{"compound": "Mg4GeSiO8", "space_group": "P3m1, trigonal", "system": "+1.6% uniaxial strain along [0001]", "method": "PBEsol", "calculated band gap Eg [eV]": 3.79}
{"compound": "La2SSe2", "space_group": "P-6m2, hexagonal", "method": "r2SCAN", "remark": "without LO-TO splitting", "highest phonon wavenumber at q = 0 (without LO–TO splitting) [cm⁻¹]": 313}
{"compound": "HfSnO4", "space_group": "P21/c, monoclinic", "method": "LAK", "remark": "doubtful: it includes the strain energy of another functional's geometry", "formation energy per atom [eV atom⁻¹]": -2.96}
{"compound": "V2N (divanadium nitride)", "space_group": "P-3m1, trigonal", "method": "PBE", "remark": "without LO-TO splitting", "highest phonon wavenumber at q = 0 (without LO–TO splitting) [cm⁻¹]": 603}
{"compound": "CuBiBr4", "space_group": "R-3m, rhombohedral", "method": "MS2", "remark": "doubtful", "effective mass of electrons [m_0]": 0.99}
{"compound": "CsCl-type RuZr", "system": "on the lattice of CuZr", "method": "PET-OMat-S (machine-learned potential)", "Voigt–Reuss–Hill shear modulus [GPa]": 82.14, "aggregate Young's modulus Y (VRH) [GPa]": 214.5, "elastic stiffness coefficient c11 [GPa]": 348.5, "elastic stiffness coefficient c12 [GPa]": 101.9, "elastic stiffness coefficient c44 [GPa]": 62.24, "polycrystalline Poisson's ratio ν (Hill average)": 0.306}
{"compound": "wurtzite CdSe", "space_group": "P63mc", "system": "-0.5% uniaxial strain along [0001]", "method": "PW91", "calculated direct gap Eg,dir [eV]": 0.508, "expt.": "unstrained CdSe (P63mc): band gap 1.7 eV (bulk)"}
{"compound": "ordered Cd0.5Hg0.5Se", "space_group": "P-4m2, tetragonal", "system": "-4.5% biaxial strain in the (001) plane", "method": "r2SCAN+rVV10", "energy relative to the unstrained structure [meV atom⁻¹]": 15.33, "mean biaxial stress (tension positive) [GPa]": -1.913}
{"compound": "Nb2CN", "space_group": "P4/mmm", "system": "+1.5% shear strain between [001] and [110]", "method": "optB88-vdW", "remark": "doubtful: the differences between the cells may be largely numerical noise or rounding", "electronic density of states near the Fermi level (within about 0.2 eV) [states/eV per atom]": 0.464}
{"compound": "Fe2Ni3Ag3", "space_group": "P4mm", "method": "LAK", "calculated band gap Eg [eV]": 0.00}
{"compound": "C14 CaMg2", "method": "PET-OMat-S (machine-learned potential)", "bulk modulus [GPa]": 29, "expt.": "bulk modulus 31.5 GPa (single crystal, Hill average of measured single-crystal elastic constants)"}
{"compound": "Hf2NiCu", "space_group": "Amm2, orthorhombic", "method": "LDA (VWN)", "calculated band gap Eg [eV]": 0.00}